Simulation summary

Crystal & Symmetry & Theory & Mean atomic volume [Å^3/atom] & expt. \\
\hline
CaSnO3 & R-3 & r²SCAN & 13 & volume = 13.29 Å³/atom (diffraction) \\
LiNbO3-type zinc metatitanate & - & r2SCAN+rVV10 & 10 & - \\